Thermal expansion at 300 K: calculated and measured

### Ti2O3 (R-3c)
| source | value | notes |
|---|---|---|
| a learned potential, quasi-harmonic to first order, on a structure that the potential relaxed and DFT didn't | 5.1 10⁻⁶/K | calculated |
| lab | 26 10⁻⁶/K | along c, 283 to 333 K |
| lab | -5.8 10⁻⁶/K | along a, 283 to 333 K |

### Mn5Si3-type Ti5Si3
| source | value | notes |
|---|---|---|
| DFT-r2SCAN | 7.7 10⁻⁶/K | calculated |
| a learned potential, quasi-harmonic to first order, on a structure that the potential relaxed and DFT didn't | 8 10⁻⁶/K | calculated |
| lab | 11 10⁻⁶/K | 298 K |

### BN (F-43m)
| source | value | notes |
|---|---|---|
| DFT-PBEsol | 1.626 10⁻⁶/K | calculated |
| DFT (LDA) | 1.523 10⁻⁶/K | calculated |
| r2SCAN, quasi-harmonic to first order | 1.8 10⁻⁶/K | calculated |
| DFT-r2SCAN | 1.8 10⁻⁶/K | calculated |
| DFT-PBE | 1.794 10⁻⁶/K | calculated |
| PET-OMAD-S (machine-learned potential) | 1.795 10⁻⁶/K | calculated |
| lab | 3.5 10⁻⁶/K | cubic |
| lab | 1.15 10⁻⁶/K | cubic, zinc blende, X-ray measurement |

### KF (Fm-3m)
| source | value | notes |
|---|---|---|
| DFT-PBEsol | 32.62 10⁻⁶/K | calculated |
| DFT-PBE | 36.23 10⁻⁶/K | calculated |
| r2SCAN, quasi-harmonic to first order | 31 10⁻⁶/K | calculated |
| DFT (LDA) | 25.66 10⁻⁶/K | calculated |
| PET-OMAD-S (machine-learned potential) | 38.18 10⁻⁶/K | calculated |
| lab | 34.8 10⁻⁶/K | 300 K |
| lab | 31.4 10⁻⁶/K | 300 K |
| lab | 31 10⁻⁶/K | rock-salt |
| lab | 31.2 10⁻⁶/K | rocksalt, 293 K |